| Compound | Space group | System | Functional | Remark | Result | lab value |
|---|---|---|---|---|---|---|
| RaGa2Br6 | R3 | - | mTASK | - | calculated energy gap 4.66 eV | - |
| SrPt3Ga2 | P6/mmm | neutral Ga vacancy, 36-atom cell | HSE06 hybrid DFT | - | N(E) within ~0.4 eV of EF 0.266 states/eV per atom | - |
| Hf4Ir3Cu | Pmm2, orthorhombic | manganese-on-copper substitution, 1 out of 4 | optB88-vdW | - | N(E) within ~0.4 eV of EF 0.673 states/eV per atom | - |
| Zr4ZnGaC2 | P-6m2, hexagonal | - | DFT (PBEsol) | - | elastic stiffness c33 199.1 GPa; elastic stiffness c44 10.53 GPa; polycrystalline Poisson's ratio ν (Hill average) 0.367 | - |
| SrRhAl4Si2 | P4/mmm, tetragonal | - | DFT (PBEsol) | - | N(E) within ~0.4 eV of EF 0.243 states/eV per atom | - |
| (1 0 0) Pb5S3SeTe surface | Imm2, orthorhombic | d_slab = 8.5 Å | DFT (PBEsol) | - | electron affinity (EA) 3.74 eV | - |
| MgPdCuO4 | Imma, orthorhombic | gold-on-copper substitution, 1 out of 4 | SCAN+rVV10 | doubtful: the moment doesn't fit the electron count, so bands are partly filled on this k-mesh | calculated maximum gap around the Fermi energy 0.432 eV; calculated E_LUMO − E_HOMO 0.000 eV | - |
| (0 0 1) perovskite CaNbO3 surface | - | d_slab = 5.5 Å | r2SCAN meta-GGA | - | surface energy σ 1.31 J m⁻² | - |
| (0 0 1) Rb2VSe5 surface | C2, monoclinic | d_slab = 9.8 Å | HSE06 hybrid DFT | not the ground state; doubtful: the cell isn't fully relaxed | ionisation energy 4.30 eV | - |
| (1 1 0) Li2CdGe surface | Fm-3m, cubic | d_slab = 6.7 Å | r2SCAN meta-GGA | - | average nearest-neighbor distance 2.686 Å; film thickness (nucleus to nucleus) 4.846 Å; minimum nearest-neighbour distance 2.657 Å | - |
| TiMnAl2 | P4/mmm | neutral Ti vacancy, 32-atom cell | HSE06 hybrid DFT | doubtful | total magnetic moment per cell 34.15 Bohr magnetons | - |
| perovskite YbCoO3 | - | - | r2SCAN meta-GGA | - | volume 9.9 A^3/atom | volume = 10.06 Å³/atom (diffraction) |
| Sc4S | R-3m | P substituting for S, 1 in 7 | HSE06 hybrid DFT | - | N(E) within ~0.4 eV of EF 0.958 states/eV per atom | - |
| MgCd5S6 | P3m1, trigonal | neutral cadmium antisite on the magnesium site, 48-atom cell, μi = μi(pure element) | SevenNet-l3i5 (machine-learned potential) | - | ΔEf 1.52 eV | - |
| YZr2Zn9 | C2/m, monoclinic | niobium-on-zirconium substitution, 1 out of 6 | r2SCAN meta-GGA | - | lattice parameter a 9.060 Å; cell length b 5.228 Å; unit-cell edge length c 8.818 Å; mean distance between the dopant and its 16 nearest neighbours 3.054 Å; relative change in volume per atom -1.006 % | - |
| Sc6GeAs2Te3 | P-1, triclinic | neutral germanium antisite on the scandium site (next to 2 As, 1 Ge and 3 Te), 36-atom supercell | r2SCAN meta-GGA | - | avg. 1NN radial relaxation around the defect (+ outward, − inward) 0.019 Å; max. displacement of host atoms 0.059 Å | - |
| BaRhBiO6 | P312, trigonal | - | sX-LDA | - | largest local magnetic moment (spin contribution) 1.344 Bohr magnetons | - |
| Nb4VGe3 | I4/mcm, tetragonal | - | DFT (PBEsol) | - | formation energy per atom -0.56 eV/atom | - |
| UNI | P4/nmm, tetragonal | - | r²SCAN+D3(BJ) | - | formation energy per atom -1.75 eV/atom | - |
| (11-20) MgLaPt4Al2 surface | R-3m, rhombohedral | d_slab = 8.6 Å | PET-OMAD-S (machine-learned potential) | - | surface energy σ 1.29 J m⁻² | - |
| (0 1 0) MgCd2Zn2S5 surface | Cm, monoclinic | d_slab = 5.9 Å | DFT (PBEsol) | - | electron affinity (EA) 3.74 eV | - |
| CaIn5O8 | F-43m, cubic | neutral oxygen monovacancy (next to 1 Ca and 3 In), 56-atom cell, μi = μi(pure element) | r²SCAN+D3(BJ)-ATM | doubtful | ΔEf 4.84 eV | - |
| lithium ferrophosphate | Cmcm, orthorhombic | copper-on-iron substitution, 1 out of 4 | HISS | doubtful | calculated maximum gap around the Fermi energy 2.747 eV | - |
| (10-10) NbWMn4 surface | P-3m1, trigonal | d_slab = 8.1 Å | DFT (PBEsol) | - | average nearest-neighbor distance 2.406 Å; film thickness (nucleus to nucleus) 7.264 Å; minimum nearest-neighbour distance 2.190 Å | - |
| V5Ge | Cmmm | (010) surface, 6.1 Å film | DFT (PBEsol) | - | surface energy σ 3.31 J m⁻² | - |
| HfZrMo | - | thin (100)-oriented layer, thickness of about 8 Å, with substitution of the outermost Zr by Ti | DFT-LDA | - | N(E) within ~0.2 eV of EF 1.357 states/eV per atom | - |
| (1 1 0) Hf2Pt2GaBi surface | I-42d, tetragonal | d_slab = 8.9 Å | WC | - | calculated energy gap 0.00 eV | - |
| EuTiO3Cl | C2/m | (110) surface, 10.7 Å film | HSE06 hybrid DFT | - | largest local magnetic moment (spin contribution) 5.951 Bohr magnetons | - |
| (11-20) C40 vanadium disilicide surface | P6_222, hexagonal | d_slab = 7.5 Å | HISS | - | work function φ 4.50 eV | VSi2 (P6222): work function = 3.2 eV (298 K) |
| (0 0 1) CuSbTe surface | Pnma, orthorhombic | d_slab = 9.0 Å | DFT-LDA | doubtful: it includes the strain energy of another functional's geometry | surface energy σ 0.93 J m⁻² | - |
| Ba4Te3Se | Im-3m, cubic | - | WC | doubtful: it includes the strain energy of another functional's geometry | BaTe–BaSe mixing energy (Pm-3m endmembers as reference) 23.47 meV/atom | - |
| (0 1 0) CdZn3S4 surface | Cm, monoclinic | d_slab = 3.9 Å | r²SCAN+SOC | doubtful: it includes the strain energy of another functional's geometry | surface energy σ 0.37 J m⁻² | - |